Simulation summary

Crystal & Symmetry & Theory & Remark & Result & measured \\
\hline
RbCuO$_{2}$ & Cmcm & r²SCAN+rVV10 & - & calculated least direct gap 1.74 eV & - \\
BaLaHOF$_{2}$ & P2$_{1}$/m & HSE06 & - & calculated least direct gap 5.49 eV; calculated band gap with spin-orbit coupling 5.28 eV & - \\
KSr$_{4}$SiS$_{4}$ & Pban & HSE06 & - & calculated least direct gap 1.70 eV; calculated band gap with spin-orbit coupling 1.16 eV & - \\
Ti3Cu4Sn4 & I-42m & r²SCANh & - & calculated least direct gap 0.64 eV; density 6.85 g/cm³; energy above competing phases 45 meV/atom & - \\
Li$_{2}$PaBr$_{6}$ & Pnnm & HSE06 & - & calculated least direct gap 3.37 eV; calculated band gap with spin-orbit coupling 3.12 eV & - \\
BeHgSi$_{2}$As$_{4}$ & I$\bar{4}$ & HSE06 & - & calculated least direct gap 1.84 eV & - \\
TlHoSe$_{2}$ & R$\bar{3}$m & HSE06+D3 & 4f levels left out & calculated least direct gap 2.52 eV; calculated band gap with spin-orbit coupling 1.49 eV & - \\
Zn2GaPN4 & I-4 & HSE06 & - & calculated least direct gap 4.41 eV; calculated band gap with spin-orbit coupling 3.88 eV & - \\
Ni$_{5}$O$_{8}$ & P3$_{1}$21 & r²SCAN+U & - & calculated least direct gap 0.91 eV & - \\
InGa$_{2}$S$_{4}$ & P1 & HSE06 & - & calculated least direct gap 3.32 eV; calculated band gap with spin-orbit coupling 2.97 eV & - \\
LiMgGeO2(BO3) & Pbam & r²SCAN+rVV10 & - & calculated least direct gap 4.55 eV & - \\
Ba$_{6}$Sn$_{5}$O$_{16}$ & I4/mmm & HSE06 & - & calculated least direct gap 3.08 eV; calculated band gap with spin-orbit coupling 2.79 eV & - \\
Sr2Al2S5 & Cmcm & HSE06 & - & calculated least direct gap 3.59 eV; calculated band gap with spin-orbit coupling 3.59 eV; density 2.84 g/cm³; energy above competing phases 69 meV/atom & - \\
GeSiTe2 & R3m & HSE06 & - & calculated least direct gap 0.82 eV & - \\
AgNbO$_{3}$ & P4mm & HSE06 & - & calculated least direct gap 3.16 eV & AgNbO3 (Pbcm): band gap 2.8 eV (polycrystal, UV-vis absorption) \\
ordered TiRu$_{2}$Sn$_{0.5}$Ge$_{0.5}$ & I4$_{1}$/amd & HSE06 & - & calculated least direct gap 0.72 eV; calculated band gap with spin-orbit coupling 0.72 eV & - \\
Hf$_{2}$GeSeS$_{4}$ & R3m & HSE06 & - & calculated least direct gap 1.71 eV; calculated band gap with spin-orbit coupling 0.95 eV & - \\
LaAgTa$_{2}$O$_{7}$ & P4$_{1}$22 & HSE06 & - & calculated least direct gap 3.21 eV & - \\
clinopyroxene NaInGe$_{2}$O$_{6}$ & - & HSE06 & - & calculated least direct gap 4.60 eV; density 4.95 g/cm³; energy above competing phases -16 meV/atom & - \\
Ba2Al2SnGeN6 & P21 & HSE06 & - & calculated least direct gap 2.79 eV; calculated band gap with spin-orbit coupling 2.61 eV; density 5.74 g/cm³; energy above competing phases 98 meV/atom & - \\
AlVO$_{4}$ & Cmcm & r²SCAN+rVV10 & - & calculated least direct gap 3.54 eV & - \\
ordered In$_{1.5}$Al$_{0.5}$O$_{3}$ & Pnma & HSE06 & - & calculated least direct gap 3.01 eV; calculated band gap with spin-orbit coupling 2.91 eV & - \\
U3Ni3Sb4 & I-43d & HSE06 & - & calculated least direct gap 1.18 eV & band gap 0.27 eV (Y3Au3Sb4 type, polycrystal, thermal gap from exp(Eg/2kT) above about 230 K, resistivity and Hall effect) \\
K$_{6}$HgPt(HSO$_{3}$)$_{2}$(SO$_{3}$)$_{2}$Cl$_{4}$ & P1 & r2SCAN & - & calculated least direct gap 2.93 eV & - \\